[PET-OMAD-S (machine-learned potential)] CsLiPtF6 in P312: bulk elastic modulus = 24 GPa
[PET-MAD-S 1.6 (machine-learned potential)] rhombohedral lanthanum aluminium oxide, uniaxial strain ε = +2% along [11-20]: E_strain = 4.035 meV/atom, uniaxial stress (tension positive) = 5.942 GPa
[DFT-PBEsol] germanium(IV) oxide (GeO2) in Ima2: calculated energy gap = 3.60 eV; vs measured: GeO2 (rutile, P42/mnm): band gap = 4.68 eV (10 K, optical absorption)
[DFT-PBEsol] Zr2N in I41/amd, +4.5% biaxial strain in the (001) plane (remark: without LO-TO splitting): highest-frequency Γ mode without LO–TO splitting = 572 cm^-1
[SevenNet-l3i5 (machine-learned potential)] YPtSn in P63mc: G_Hill = 31.86 GPa, VRH-averaged elastic modulus E = 85.66 GPa, elastic tensor component C11 = 161.0 GPa, elastic tensor component C12 = 107.4 GPa, elastic tensor component C13 = 60.81 GPa, elastic tensor component C33 = 99.18 GPa
[DFT-PBEsol] Sc2In2GaN5 in R-3m (remark: doubtful): average lattice thermal conductivity at room temperature = 6.035 W/(m K), in-plane (⊥ c) lattice thermal conductivity at room temperature = 6.952 W/(m K), κL along the c axis at room temperature = 4.201 W/(m K), direction-averaged lattice contribution to the thermal conductivity at room temperature with every element isotopically pure = 6.052 W/(m K)
[PET-OMAD-S (machine-learned potential)] BaCu2InS4 in I-42m (remark: without LO-TO splitting): highest-frequency Γ mode without LO–TO splitting = 334 cm^-1
[SCAN] Na2BaSiSe4 in I-42m: heat of formation = -1.35 eV atom⁻¹